Computed values

Calculations on Bi4 O7 [P-1] (under biaxial strain of -1.5% in the (100) plane) with r2SCAN meta-GGA yield a volume of 15.3 Å³/atom. Experimentally, unstrained Bi4 O7 (P-1) has a volume of 15.47 Å³/atom (diffraction). Calculations on Co1 Ge2 [Cmce] ([001]–[100] shear strain: +5.4%) with GGA-PBEsol yield a lowest optical phonon at the zone centre (negative if imaginary) of 107.0 cm⁻¹. With DFT-LDA, we obtain for Hf1 Te1 [I4_1md] (remark: without LO-TO splitting) a highest zone-center phonon of 189 cm-1. With r2SCAN meta-GGA, we obtain for Ba3 S4 Sn1 [Pmm2] a theoretical smallest direct gap of 1.093 eV. With GGA-PBEsol, we obtain for Ca1 K1 Sb1 [P4/nmm] an elastic Debye temperature of 181.8 K. With BEEF-vdW, we obtain for Ba2 O7 P2 [C2/m] an electron effective mass of 0.54 m_e. Calculations on SnO [Pmn21] (-2% biaxial strain in the (001) plane) with r2SCAN+rVV10 yield a lowest optical phonon at the zone centre (negative if imaginary) of 101.4 cm⁻¹. Calculations on Al4 Ga1 P1 Sb4 [R3m] (+3% (0001) biaxial strain, out-of-plane dimension fixed) with HSEsol yield a theoretical smallest direct gap of 0.575 eV. With GGA-PBEsol, we obtain for Bi4 Ca1 Sr1 Zn4 [C2/m] a formation energy of -0.28 eV/atom. With HSE06 hybrid DFT, we obtain for Al4 Co3 Ni1 [Im-3m] (remark: doubtful) a lowest optical phonon at the zone centre (negative if imaginary) of 171.7 cm⁻¹. With r2SCAN+SOC, we obtain for In1 La2 Sr1 [P4/mmm] a formation energy of -0.22 eV/atom. Calculations on Al2 Fe7 [P-3m1] (under biaxial strain of +1.2% in the (0001) plane) with HSE06 hybrid DFT yield a density of states within about 0.2 eV of the Fermi level of 0.335 states/eV per atom, a spin polarisation near the Fermi level of -26.66 %, a largest spin moment on one atom of 3.068 μB, an energy relative to the unstrained cell of 3.964 meV/atom and a mean in-plane stress, positive in tension of 3.987 GPa.